Computed values

## La2Hf2O5Se2 (I4/mmm, #139), (001) biaxial strain, ε = -0.75%
r2SCAN meta-GGA results
cell parameter a: 4.020 Å
unit-cell edge length c: 24.96 Å
density: 7.185 g cm⁻³
nearest-neighbor distance averaged over all atoms: 2.300 Å
shortest bond length from Hf to its first coordination sphere: 1.926 Å
first-shell Hf bond distance (max.): 2.075 Å

## CrPt12Zn3 (P4/mmm, #123), (001) biaxial strain, ε = -0.5%
r2SCAN meta-GGA results
cell parameter a: 3.876 Å
unit-cell edge length c: 15.66 Å
density: 18.27 g cm⁻³
nearest-neighbor distance averaged over all atoms: 2.739 Å
shortest bond length from Zn to its first coordination sphere: 2.737 Å
first-shell Zn bond distance (max.): 2.786 Å

## Ti5MoCu2 (I4/mmm)
r2SCAN meta-GGA results
cell parameter a: 4.462 Å
unit-cell edge length c: 12.33 Å
density: 6.256 g cm⁻³
nearest-neighbor distance averaged over all atoms: 2.695 Å

## LiCd2InSe4 (I-42m, #121)
HSE06 hybrid DFT results
cell parameter a: 6.079 Å
unit-cell edge length c: 11.99 Å
density: 4.964 g cm⁻³
nearest-neighbor distance averaged over all atoms: 2.594 Å
shortest bond length from Li to its first coordination sphere: 2.568 Å
first-shell Li bond distance (max.): 2.568 Å

## Ga7AlTeSe7 (P3m1, #156)
HSE06+D3 results
cell parameter a: 3.798 Å
unit-cell edge length c: 33.11 Å
density: 4.799 g cm⁻³
nearest-neighbor distance averaged over all atoms: 2.467 Å
shortest bond length from Te to its first coordination sphere: 2.592 Å
first-shell Te bond distance (max.): 2.592 Å

## TiMnPdCd (Pmmm, #47), (010) biaxial strain, ε = -0.75%
DFT (PBEsol) results
remark: doubtful
cell parameter a: 3.529 Å
cell length b: 4.056 Å
unit-cell edge length c: 4.204 Å
density: 8.874 g cm⁻³
nearest-neighbor distance averaged over all atoms: 2.688 Å
shortest bond length from Ti to its first coordination sphere: 2.688 Å

## BaTl2O4 (Cmcm, #63), uniaxial strain ε = +1% along [001]
r2SCAN meta-GGA results
cell parameter a: 3.528 Å
cell length b: 11.35 Å
unit-cell edge length c: 11.06 Å
density: 9.154 g cm⁻³
nearest-neighbor distance averaged over all atoms: 2.282 Å
shortest bond length from Ba to its first coordination sphere: 2.634 Å

## IrNiSi4 (R-3m, #166)
r2SCAN meta-GGA results
cell parameter a: 3.917 Å
unit-cell edge length c: 19.22 Å
density: 7.087 g cm⁻³
nearest-neighbor distance averaged over all atoms: 2.362 Å
shortest bond length from Si to its first coordination sphere: 2.328 Å
first-shell Si bond distance (max.): 2.758 Å

## double perovskite Ca2LaNbO6
r2SCAN meta-GGA results
cell parameter a: 5.653 Å
cell length b: 5.999 Å
unit-cell edge length c: 9.957 Å
density: 4.847 g cm⁻³
nearest-neighbor distance averaged over all atoms: 2.099 Å
β (conventional cell): 124.1 deg

## BaFePtO6 (P-31c, #163), AFM stacking of FM (0001) layers
r2SCAN meta-GGA results
cell parameter a: 5.110 Å
unit-cell edge length c: 11.46 Å
density: 6.207 g cm⁻³
nearest-neighbor distance averaged over all atoms: 1.955 Å

## GeH2ClI (Pna2_1, #33), at 6 GPa
HSE06+D3 results
cell parameter a: 7.963 Å
cell length b: 3.900 Å
unit-cell edge length c: 22.83 Å
density: 4.441 g cm⁻³
nearest-neighbor distance averaged over all atoms: 1.836 Å
shortest bond length from I to its first coordination sphere: 2.511 Å

## C14H18Au2Cl4N2 (C2/m, #12), (001) biaxial strain, ε = +1.5%
HSE06+D3 results
cell parameter a: 17.88 Å
cell length b: 6.900 Å
unit-cell edge length c: 8.128 Å
density: 2.653 g cm⁻³
nearest-neighbor distance averaged over all atoms: 1.301 Å
shortest bond length from Cl to its first coordination sphere: 2.286 Å
measured: C14H18Au2Cl4N2 (C2/m): a = 17.773, b = 6.84, c = 8.373 Å (single crystal, 298 K, single-crystal X-ray diffraction, on the paper's own axes)